PBE+D3(BJ) predicts that MoReSTe3 in P3m1, trigonal has an electronic density of states near the Fermi level (within about 0.2 eV) of 0.526 states/eV per atom.

PBE+D3(BJ) predicts that HfTe2 in P-3m1, trigonal (at 2 gigapascals) has a relative change in volume ΔV/V_0 of -4.914 %.

rev-vdW-DF2 gives TaMoS3Se in P3m1 (-2% uniaxial strain along [1-100]) a mean lateral strain ε_lat of 0.436 %.

Measurements on Mg (P63/mmc) find a Poisson's ratio of 0.291 (A3, 298 K), a longitudinal speed of sound of 5797 m/s, or 5.797 km/s (hcp, polycrystal) and a transverse speed of sound of 3050 m/s (298 K, annealed). GGA-PBEsol predicts that hcp Mg in P6_3/mmc, hexagonal has a ⟨ρλ⟩ (orientational average) of 9.511 10⁻¹⁶ Ω m², an ab-plane ρ × λ of 9.820 10⁻¹⁶ Ω m², a ρλ along the c-axis of 8.947 10⁻¹⁶ Ω m², a Voigt-Reuss-Hill Poisson ratio ν_VRH of 0.276, a longitudinal sound velocity v_l (polycrystalline) of 6.006 km/s and a speed of sound (shear waves, polycrystal) of 3.343 km/s.

MACE-MPA-0 (machine-learned potential) gives PbGe3Se3Te in P4/mmm a lowest zone-center optical phonon frequency (negative if imaginary) of -120.1 1/cm.

revPBE gives beta-NiMn (-4.5% [111] uniaxial strain) a magnetization M of 2.21 μ_B/atom.

r²SCAN predicts that ordered PtSi0.75Ge0.25 in Pm, monoclinic has a calculated electronic band gap of 0.00 eV.

In the lab, unstrained Cu3TeS3Cl (R3m) shows a volume of 20.34 Å³/atom (293 K, diffraction). r²SCAN gives Cu3TeS3Cl in R3m, rhombohedral ((11-20)-plane biaxial strain: +1%) a cell volume per atom of 20.3 Å³/atom.

PBE+D3(BJ) predicts that Sb2Sr2MgFe2O8 in I4/mmm, tetragonal has a cell volume per atom of 13.4 Å³/atom.

BLYP gives TiSiO4 in F-43m, cubic a Voigt-Reuss-Hill Poisson ratio ν_VRH of 0.389, a longitudinal sound velocity v_l (polycrystalline) of 8.786 km/s, a speed of sound (shear waves, polycrystal) of 3.739 km/s and a Debye temperature (elastic) of 452.8 K.

optB88-vdW predicts that Hf3SnO8 in P-4m2, tetragonal (remark: doubtful: it includes the strain energy of another functional's geometry) has an E_f of -3.26 eV atom⁻¹.

RPBE predicts that PbZnSe2 in P3m1, trigonal has a cell volume per atom of 33.1 Å³/atom.